- CoPd$_{3}$ (space group P6$_{3}$/mmc): PBEsol electronic density of states near the Fermi level (within about 0.4 eV) 1.395 states/eV per atom, degree of spin polarisation around E$_{F}$ -61.83 %, largest atomic spin magnetic moment 2.071 μ_B, ΔH$_{mix}$ from the P63/mmc end members Co and Pd 30.88 meV/atom [expt.: CoPd3 (alloy, Fm-3m): ordered moment 2 μB (for Co, neutron diffuse scattering)]
- Sn$_{2}$Ge$_{3}$ (space group I4$_{1}$), Ge$_\text{Sn}^{×}$, 30-atom cell: r²SCAN electronic density of states near the Fermi level (within about 0.4 eV) 0.040 states/eV per atom
- Cu$_{4}$MnTe$_{4}$ (space group I$\bar{4}$2m): PBEsol electronic density of states near the Fermi level (within about 0.4 eV) 0.428 states/eV per atom, degree of spin polarisation around E$_{F}$ 36.32 %, largest atomic spin magnetic moment 3.447 μ_B
- Y$_{3}$PdAuAgIn$_{3}$ (space group P3), N$_\text{i}^{×}$, 27-atom cell: PBEsol electronic density of states near the Fermi level (within about 0.4 eV) 0.435 states/eV per atom
- Mg3La3AuIn2 (space group P31m), neutral In vacancy, 27-atom cell: r²SCAN+SOC electronic density of states near the Fermi level (within about 0.4 eV) 0.757 states/eV per atom
- MgPtCu$_{4}$ (space group F$\bar{4}$3m), V$_\text{Cu}^{×}$, 24-atom cell: PBEsol electronic density of states near the Fermi level (within about 0.4 eV) 0.360 states/eV per atom
- CaCuSn (space group P4/nmm), Co$_\text{Cu}$, 1 in 8: r²SCAN electronic density of states near the Fermi level (within about 0.4 eV) 0.449 states/eV per atom, degree of spin polarisation around E$_{F}$ -0.02 %, total spin moment per cell 2.152 μ_B, largest atomic spin magnetic moment 1.865 μ_B
- Ta3NbPt4Si4 (space group Pm): PBEsol electronic density of states near the Fermi level (within about 0.4 eV) 0.534 states/eV per atom, mixing energy relative to NbPtSi and TaPtSi in the Pnma structure -1.424 meV/atom
- La$_{2}$AgF$_{8}$ (space group C2/m), Ca$_\text{La}$, 1 in 6: r²SCAN electronic density of states near the Fermi level (within about 0.4 eV) 0.201 states/eV per atom
- PdCu$_{3}$ (space group P6$_{3}$/mmc), V$_\text{Cu}^{×}$, 24-atom cell: mBEEF (remark: doubtful) electronic density of states near the Fermi level (within about 0.4 eV) 0.344 states/eV per atom
- Zr$_{3}$Pd$_{2}$Al (space group P4/mmm), Ta$_\text{Zr}$ (next to 4 Al, 4 Pd and 4 Zr), 1 in 12: vdW-DF3-opt2 electronic density of states near the Fermi level (within about 0.4 eV) 0.887 states/eV per atom
- Sr$_{2}$CoPtN (space group P4/mmm), V$_\text{Sr}^{×}$, 30-atom cell: AM05 electronic density of states near the Fermi level (within about 0.4 eV) 0.710 states/eV per atom
- Y$_{2}$Si$_{3}$ (space group C2/m): PBEsol electronic density of states near the Fermi level (within about 0.4 eV) 0.291 states/eV per atom
- VMo7 (space group R-3m), Hf substituting for V, 1 in 4: HISS electronic density of states near the Fermi level (within about 0.4 eV) 0.379 states/eV per atom
- kingstonite (Rh$_{3}$S$_{4}$), V$_\text{S}^{×}$ (site 1 of 4), 42-atom cell: PBEsol electronic density of states near the Fermi level (within about 0.4 eV) 0.302 states/eV per atom
- CoPdSi (space group P4/nmm): vdW-DF3-opt1 electronic density of states near the Fermi level (within about 0.4 eV) 0.858 states/eV per atom
- EuCu$_{3}$Mn$_{4}$O$_{12}$ (space group Im$\bar{3}$): r²SCAN+SOC (remark: not the ground state) electronic density of states near the Fermi level (within about 0.4 eV) 0.278 states/eV per atom, largest atomic spin magnetic moment 6.003 μ_B, maximum absolute site-resolved orbital moment m$_{orb}$ 0.433 μ_B
- YIrGe (space group Pnma): r²SCAN+SOC electronic density of states near the Fermi level (within about 0.4 eV) 0.369 states/eV per atom
- LaYGa2 (space group P4/mmm), Hg substituting for Ga, 1 in 16: HSE06 electronic density of states near the Fermi level (within about 0.4 eV) 0.425 states/eV per atom
- Ti$_{5}$Al$_{2}$C$_{2}$N (space group R$\bar{3}$m), V$_\text{Al}^{×}$, 40-atom cell: HSE06 electronic density of states near the Fermi level (within about 0.4 eV) 0.342 states/eV per atom
- HfZr$_{2}$Pd (space group P4/mmm), Cu$_\text{Pd}$, 1 in 8: r²SCAN electronic density of states near the Fermi level (within about 0.4 eV) 0.898 states/eV per atom
- Sc2PdPt8Bi (space group I4/mmm), far pair: PBEsol electronic density of states near the Fermi level (within about 0.4 eV) 0.509 states/eV per atom, E$_{int}$ of the pair (< 0 for attraction) -0.024 eV
- Zr$_{3}$ZnP (space group Cmcm): rVV10+SOC electronic density of states near the Fermi level (within about 0.4 eV) 0.850 states/eV per atom
- W$_{3}$CrB$_{4}$ (space group P1), Ga$_\text{B}$ (site 4 of 4), 1 in 16: OFR2 electronic density of states near the Fermi level (within about 0.4 eV) 0.423 states/eV per atom
- TiMoS$_{4}$ (space group P$\bar{6}$m2): r²SCAN+D3(BJ) (remark: doubtful: the average over energy may be far from the value at the Fermi level itself, and can even change the other way) electronic density of states near the Fermi level (within about 0.4 eV) 0.270 states/eV per atom
- Bi₂IrZr₆ (space group P-62m): SCAN electronic density of states near the Fermi level (within about 0.4 eV) 0.783 states/eV per atom
- A15 Mo3Sn (space group Pm-3n), Mn substituting for Sn, 1 in 8: r²SCAN electronic density of states near the Fermi level (within about 0.4 eV) 0.544 states/eV per atom, degree of spin polarisation around E$_{F}$ -1.22 %, total spin moment per cell 3.469 μ_B, largest atomic spin magnetic moment 3.548 μ_B
- Ca$_{2}$In$_{5}$Ga (space group I4/mmm): r²SCAN electronic density of states near the Fermi level (within about 0.4 eV) 0.459 states/eV per atom
- LaRh$_{6}$In$_{5}$ (space group Cmmm), V$_\text{Rh}^{×}$ (14-fold site), 36-atom cell: r²SCAN electronic density of states near the Fermi level (within about 0.4 eV) 0.393 states/eV per atom
- Co$_{3}$Ga$_{2}$Ge (space group Cmmm), As$_\text{Ge}$, 1 in 4: LDA electronic density of states near the Fermi level (within about 0.4 eV) 0.684 states/eV per atom, degree of spin polarisation around E$_{F}$ 2.58 %, total spin moment per cell 5.693 μ_B, largest atomic spin magnetic moment 0.497 μ_B
- YPt2Pd (space group P4/mmm), Al substituting for Pt, 1 in 16: PBEsol electronic density of states near the Fermi level (within about 0.4 eV) 0.480 states/eV per atom
- V$_{15}$Rh (space group Pm$\bar{3}$m), v$_\text{V}^{×}$ (site 3 of 4), 32-atom cell: HSE06 electronic density of states near the Fermi level (within about 0.4 eV) 0.994 states/eV per atom